DFT results

zinc-blende AlP (space group F-43m) by PBEsol -> Hill-averaged shear modulus GH 46.05 GPa, Hill Young's modulus EH 117.4 GPa, elastic stiffness constant C11 128.0 GPa, elastic stiffness constant C12 66.08 GPa, elastic stiffness constant C44 60.12 GPa, Hill-averaged Poisson ratio 0.274
orthorhombic Co2NiCu2 (space group Immm) by EAM (force field) -> Hill-averaged shear modulus GH 67.08 GPa, Hill Young's modulus EH 176.0 GPa, Hill-averaged Poisson ratio 0.312, longitudinal sound speed in the polycrystalline material 5.256 km s⁻¹, transverse sound velocity vt of the polycrystalline aggregate 2.746 km s⁻¹, θD from the mean sound velocity 407.1 K
triclinic CdSnSiGeO7 (space group P1) by MACE-MPA-0 (machine-learned potential) -> Hill-averaged shear modulus GH 53.26 GPa, Hill Young's modulus EH 141.2 GPa, maximum phonon frequency at Γ (simulation cell) 919.7 cm⁻¹, energy relative to the composition-weighted average of CdSnGe2O7 and CdSnSi2O7 in their C2 forms 2.338 meV/atom
Ga12Te9Se2S (space group P31m) by PET-MAD-S 1.6+D3(BJ) (machine-learned potential) -> Hill-averaged shear modulus GH 17.57 GPa, Hill Young's modulus EH 43.52 GPa, maximum phonon frequency at Γ (simulation cell) 298.4 cm⁻¹, energy relative to the composition-weighted average of Ga4Te3Se and Ga4Te3S in their P3m1 forms -0.719 meV/atom, Hill-averaged Poisson ratio 0.238
monoclinic Na3In2CoO6 (space group C2/m) by PET-OMat-S (machine-learned potential) -> Hill-averaged shear modulus GH 59.92 GPa, Hill Young's modulus EH 147.2 GPa, maximum phonon frequency at Γ (simulation cell) 485.7 cm⁻¹, energy relative to the composition-weighted average of NaCoO2 and NaInO2 in their R-3m forms 42.71 meV/atom, Hill-averaged Poisson ratio 0.228, longitudinal sound speed in the polycrystalline material 5.676 km s⁻¹
TaNbAsP (space group P3m1) by MACE-MPA-0 (machine-learned potential) -> Hill-averaged shear modulus GH 107.3 GPa, Hill Young's modulus EH 269.7 GPa, elastic stiffness constant C11 269.6 GPa, elastic stiffness constant C12 109.5 GPa, elastic stiffness constant C13 132.3 GPa, elastic stiffness constant C33 413.1 GPa
monoclinic ordered RbCd4As2.5P0.5 (space group Pm) by SevenNet-l3i5 (machine-learned potential) -> Hill-averaged shear modulus GH 13.47 GPa, Hill Young's modulus EH 34.97 GPa, maximum phonon frequency at Γ (simulation cell) 235.8 cm⁻¹, energy relative to the composition-weighted average of RbCd4As3 and RbCd4P3 in their R-3m forms -0.445 meV/atom, Hill-averaged Poisson ratio 0.298, longitudinal sound speed in the polycrystalline material 2.934 km s⁻¹
monoclinic ordered Sr2Mg0.5Zn0.5B2O6 (space group C2/m) by MACE-MPA-0+D3(BJ) (machine-learned potential) -> Hill-averaged shear modulus GH 51.97 GPa, Hill Young's modulus EH 134.3 GPa, maximum phonon frequency at Γ (simulation cell) 1301 cm⁻¹, energy relative to the composition-weighted average of Sr2MgB2O6 and Sr2ZnB2O6 in their C2/m forms 1.139 meV/atom, Hill-averaged Poisson ratio 0.293, longitudinal sound speed in the polycrystalline material 6.342 km s⁻¹
cubic ordered Sn0.125Ge0.875 (space group P-43m) by CHGNet 0.3.0 (machine-learned potential) -> Hill-averaged shear modulus GH 3.95 GPa, Hill Young's modulus EH 11.52 GPa, ΔE_mix vs. Fd-3m Sn and Fd-3m Ge 6.709 meV/atom, Hill-averaged Poisson ratio 0.459, theoretical Vickers hardness (Hv, empirical model) 0.596 GPa, longitudinal sound speed in the polycrystalline material 3.186 km s⁻¹
diamond-cubic Ge by GFN1-xTB (tight binding) -> Hill-averaged shear modulus GH 32.27 GPa, Hill Young's modulus EH 83.92 GPa, elastic stiffness constant C11 104.1 GPa, elastic stiffness constant C12 53.10 GPa, elastic stiffness constant C44 37.79 GPa, Hill-averaged Poisson ratio 0.300 [expt.: shear modulus = 54.8 GPa, Young's modulus = 130.3 GPa (298 K, quasi-isotropic), C11 = 128.5 GPa, C12 = 48.3 GPa (single crystal, 298 K), C44 = 67.3 GPa (single crystal, 298 K), Poisson's ratio = 0.207 (isotropic average of measured elastic constants)]
Si4SnGe3 (space group P-43m) by PBEsol -> Hill-averaged shear modulus GH 50.37 GPa, Hill Young's modulus EH 123.4 GPa, energy relative to the composition-weighted average of SiSn and SiGe in their F-43m forms 28.38 meV/atom, Hill-averaged Poisson ratio 0.225, theoretical Vickers hardness (Hv, empirical model) 7.606 GPa, longitudinal sound speed in the polycrystalline material 5.870 km s⁻¹
monoclinic Mg2TiSn3O10 (space group Cm) by SevenNet-l3i5 (machine-learned potential) -> Hill-averaged shear modulus GH 57.48 GPa, Hill Young's modulus EH 151.1 GPa, maximum phonon frequency at Γ (simulation cell) 717.6 cm⁻¹, energy relative to the composition-weighted average of MgTi2O5 and MgSn2O5 in their Cmcm forms 21.18 meV/atom, Hill-averaged Poisson ratio 0.314, longitudinal sound speed in the polycrystalline material 6.603 km s⁻¹
monoclinic SnPbSi4Ge6 (space group Pm) by PET-OMAD-S (machine-learned potential) -> Hill-averaged shear modulus GH 33.24 GPa, Hill Young's modulus EH 84.70 GPa, maximum phonon frequency at Γ (simulation cell) 443.9 cm⁻¹, energy relative to the composition-weighted average of SnSi2Ge3 and PbSi2Ge3 in their Pmn21 forms 0.886 meV/atom, Hill-averaged Poisson ratio 0.274, longitudinal sound speed in the polycrystalline material 4.589 km s⁻¹
monoclinic Na3BSe2S (space group Cc) by PET-OMat-S (machine-learned potential) -> Hill-averaged shear modulus GH 9.49 GPa, Hill Young's modulus EH 23.36 GPa, maximum phonon frequency at Γ (simulation cell) 784.0 cm⁻¹, energy relative to the composition-weighted average of Na3BS3 and Na3BSe3 in their C2/c forms 0.332 meV/atom, Hill-averaged Poisson ratio 0.230, longitudinal sound speed in the polycrystalline material 3.163 km s⁻¹
tetragonal FeCoNi (space group I4mm) by MEAM (force field) -> Hill-averaged shear modulus GH 70.22 GPa, Hill Young's modulus EH 187.9 GPa, elastic stiffness constant C11 345.6 GPa, elastic stiffness constant C12 85.09 GPa, elastic stiffness constant C13 148.3 GPa, elastic stiffness constant C33 284.9 GPa [expt.: FeCoNi (alloy, Fm-3m): Young's modulus = 174 GPa (isotropic average from single-crystal sound velocities); FeCoNi (Fm-3m): shear modulus = 60 GPa (polycrystal)]
cubic ordered AlSb0.75As0.25 (space group P-43m) by PET-OMat-S+D3(BJ) (machine-learned potential) -> Hill-averaged shear modulus GH 30.26 GPa, Hill Young's modulus EH 77.40 GPa, maximum phonon frequency at Γ (simulation cell) 352.7 cm⁻¹, energy relative to the composition-weighted average of AlSb and AlAs in their F-43m forms 20.00 meV/atom